{"formula": "C2Nb5", "sg": "C2/c, monoclinic", "case": "single sulfur impurity atom", "xc": "r²SCAN", "enthalpy of solution of S substituting for C [eV]": -1.89, "solution energy of S on the C site at saturation [eV]": 0.59, "misfit volume of substitutional sulfur on the carbon sublattice [Å3]": 9.5}
{"formula": "C6NbTa5", "sg": "C2/m, monoclinic", "xc": "r²SCAN, from the Fermi surface", "average plasma frequency [eV]": 7.12}
{"formula": "ErLaO3", "sg": "Pnma, orthorhombic", "xc": "r²SCAN", "volume per atom [Å³/atom]": 14.9, "observed": "volume = 15.00 Å³/atom (diffraction)"}
{"formula": "CrIr2V (101)", "sg": "P4/mmm, tetragonal", "xc": "r²SCAN", "WF [eV]": 4.27}
{"formula": "BaO6Sb2 (10-12)", "sg": "P-31m, trigonal", "xc": "r²SCAN", "surface energy γ [J/m²]": 0.88}
{"formula": "Bi24Ga7BO48", "sg": "Cm", "xc": "r²SCANh", "E_form [eV per atom]": -1.42}
{"formula": "CrN8Ti15", "sg": "Imm2, orthorhombic", "case": "spin-restricted", "xc": "r²SCAN", "E_form [eV per atom]": -1.38}
{"formula": "CInSm3 (111)", "sg": "Pm-3m, cubic", "xc": "r²SCAN", "WF [eV]": 3.22}
{"formula": "Cu2CdSiSeS3", "sg": "Cm", "case": "(111) surface", "xc": "r²SCAN", "surface energy γ [J/m²]": 0.50}
{"formula": "GaNTiV", "sg": "P-3m1, trigonal", "xc": "r²SCAN", "B0 [GPa]": 182}
{"formula": "Ga6Hf5Zr5 (231)", "sg": "Amm2, orthorhombic", "xc": "r²SCAN", "surface energy γ [J/m²]": 1.87}
{"formula": "NiO4Ta", "sg": "P2/c, monoclinic", "xc": "r²SCAN", "B0 [GPa]": 204}